Calculated properties

trigonal Hf<sub>2</sub>Ti<sub>3</sub>MoN<sub>6</sub> (space group No. 164); PET-MAD-S 1.6 (machine-learned potential); mean atomic volume 10.3 Å³ per atom
tetragonal Cd<sub>2</sub>SPo (space group No. 122); LDA; polycrystalline shear modulus in the Voigt-Reuss-Hill approximation 13.35 GPa; Hill Young's modulus E<sub>H</sub> 37.21 GPa; elastic stiffness coefficient c<sub>11</sub> 68.76 GPa; elastic stiffness coefficient c<sub>12</sub> 52.42 GPa; elastic stiffness coefficient c<sub>13</sub> 53.42 GPa; elastic stiffness coefficient c<sub>33</sub> 67.39 GPa
Na3H2F (space group Immm); LDA; mean atomic volume 12.3 Å³ per atom
orthorhombic Cu<sub>2</sub>CdSnS<sub>2</sub>Se<sub>2</sub> (space group No. 42); PBEsol (remark: without LO-TO splitting); highest Γ-point phonon frequency 307 cm^-1
orthorhombic MgYNO (space group No. 26); BEEF-vdW; conduction-band effective mass 0.31 m₀
orthorhombic Cd<sub>5</sub>Hg<sub>2</sub>S<sub>6</sub>Se (space group No. 44), +1% axial strain in the [100] direction; PBEsol; strain energy per atom 0.376 meV atom⁻¹; tension-positive uniaxial stress 0.477 GPa
orthorhombic CsYLuF<sub>7</sub> (space group No. 38); HSE12; computed smallest valence-to-conduction band gap at the same k-point 9.471 eV
cubic barium aluminum niobate (space group No. 225), +3% axial strain in the [111] direction; r2SCAN; frequency of the lowest Γ-point optical mode (negative values denote imaginary frequencies) 125.8 cm^-1; average ε<sub>∞</sub> 4.530; long-wavelength index of refraction (isotropic average) 2.128; birefringence Δn (n<sub>e</sub> − n<sub>o</sub>) 0.014
WSSe (space group P-3m1); evGW0@r²SCAN; computed VBM–CBM gap 1.36 eV; vs experiment: WSSe (P3m1): optical gap 1.9 eV (film, 1 layer, 0 K, photoluminescence)
Ga2BiSb (space group P-4m2); HSE06; mean atomic volume 30.4 Å³ per atom
MgCdS2 (space group P-4m2); TASK; computed VBM–CBM gap 3.81 eV
Ca2ScNbO6 (space group R-3), on the lattice of Sr2ScNbO6; HSE06; computed smallest valence-to-conduction band gap at the same k-point 4.814 eV
orthorhombic LaMoN<sub>3</sub> (space group No. 26), -0.8% axial strain in the [010] direction; r2SCAN; mean atomic volume 13.3 Å³ per atom
rhombohedral aluminium monoxycarbide (space group No. 166), ε<sub>biax</sub> = +3% in the (11-20) plane; r2SCAN; mean atomic volume 10.4 Å³ per atom
L12 PdCu3 (space group Pm-3m); LAK; mean atomic volume 13.4 Å³ per atom; vs experiment: volume 12.56 Å³/atom (diffraction)
rock-salt scandium(III) nitride (space group No. 225); PET-OMAD-S (machine-learned potential); formation enthalpy -2.11 eV per atom; vs experiment: formation enthalpy -284.5 kJ/mol (single crystal, 298 K)